First-principles data

Hf2BiN in R3m was studied in vdW-DF2, where its density of states within about 0.2 eV of the Fermi energy equals 0.522 states/eV per atom and its mean Fermi velocity ⟨v_F⟩ equals 4.507 10⁵ m/s.
Within MS-PBEl, cubic Cu3Ta in Fm-3m, No. 225 is found to have a density of states within about 0.2 eV of the Fermi energy of 0.365 states/eV per atom and a mean Fermi velocity ⟨v_F⟩ of 4.696 10⁵ m/s.
Within optPBE-vdW, rhombohedral GaCuPdBa in R3m, No. 160 is found to have a density of states within about 0.2 eV of the Fermi energy of 0.611 states/eV per atom.
Within r2SCAN, orthorhombic Ir2CoMoTa2Si3 in Amm2, No. 38 is found to have a density of states within about 0.2 eV of the Fermi energy of 0.775 states/eV per atom.
tetragonal Al5N3P2 in I4/mmm, No. 139 (same cell size and shape as Al5N3As2) was studied in HSE06, where its density of states within about 0.2 eV of the Fermi energy equals 0.110 states/eV per atom.
Within PBEsol, YMnCuP2 in I-4m2 (remark: not the ground state) is found to have a density of states within about 0.2 eV of the Fermi energy of 0.567 states/eV per atom, a spin polarization P close to the Fermi level of -32.98 % and a maximum site-projected spin moment of 1.557 μB.
tetragonal GaMg2Zr in I4/mmm, No. 139 (same cell size and shape as ZrIn2Ga) was studied in r2SCAN, where its density of states within about 0.2 eV of the Fermi energy equals 1.009 states/eV per atom and its mean Fermi velocity ⟨v_F⟩ equals 3.201 10⁵ m/s.
orthorhombic PtNi in Pmma, No. 51 (P = 9 GPa) was studied in MS1, where its density of states within about 0.2 eV of the Fermi energy equals 0.643 states/eV per atom, its mean Fermi velocity ⟨v_F⟩ equals 3.993 10⁵ m/s, its spin polarization P close to the Fermi level equals -34.83 % and its maximum site-projected spin moment equals 1.097 μB. In experiments on Ni0.5Pt0.5 (alloy, Fm-3m) at ambient pressure, the ordered moment is 0.28 μB (for Ni, magnetic diffuse neutron scattering).
Within vdW-DF3-opt2, trigonal TcAg2F6 in P-3m1, No. 164 (remark: doubtful: the average over energy may be far from the value at the Fermi level itself, and can even change the other way) is found to have a density of states within about 0.2 eV of the Fermi energy of 1.611 states/eV per atom.
tetragonal GaLu4Mg3 in P4/mmm, No. 123 (same cell size and shape as Mg3Y4Ga) was studied in r²SCAN-L, where its density of states within about 0.2 eV of the Fermi energy equals 0.795 states/eV per atom.
Within r2SCAN, orthorhombic Ni3Ru5 in Cmmm, No. 65 (same cell size and shape as Co5Ni3) is found to have a density of states within about 0.2 eV of the Fermi energy of 0.984 states/eV per atom.
trigonal Ge2ZnS2Te in P-3m1, No. 164 was studied in PBEsol, where its density of states within about 0.2 eV of the Fermi energy equals 0.050 states/eV per atom.
hexagonal Au2Ti in P6/mmm, No. 191 was studied in PBEsol, where its density of states within about 0.2 eV of the Fermi energy equals 0.687 states/eV per atom, its mean Fermi velocity ⟨v_F⟩ equals 4.371 10⁵ m/s, its shear modulus (VRH average) equals 42.65 GPa, its polycrystalline Young's modulus (Hill) equals 118.3 GPa, its elastic modulus C11 equals 268.4 GPa and its elastic modulus C12 equals 199.3 GPa.
Within SCAN, Zr2Ru3NiSi2Ge in Amm2 is found to have a density of states within about 0.2 eV of the Fermi energy of 0.575 states/eV per atom.
monoclinic SnHgAs2 in Cm, No. 8 was studied in PBEsol+D3(BJ), where its density of states within about 0.2 eV of the Fermi energy equals 0.228 states/eV per atom and its mean Fermi velocity ⟨v_F⟩ equals 4.417 10⁵ m/s.
NbSn in I4/mmm (-0.8% uniaxial strain along [001]) was studied in PBEsol, where its density of states within about 0.2 eV of the Fermi energy equals 0.732 states/eV per atom, its mean Fermi velocity ⟨v_F⟩ equals 3.614 10⁵ m/s, its total energy per atom referenced to zero strain equals 0.886 meV atom⁻¹ and its longitudinal stress in uniaxial tension (+) or compression (−) equals -1.488 GPa.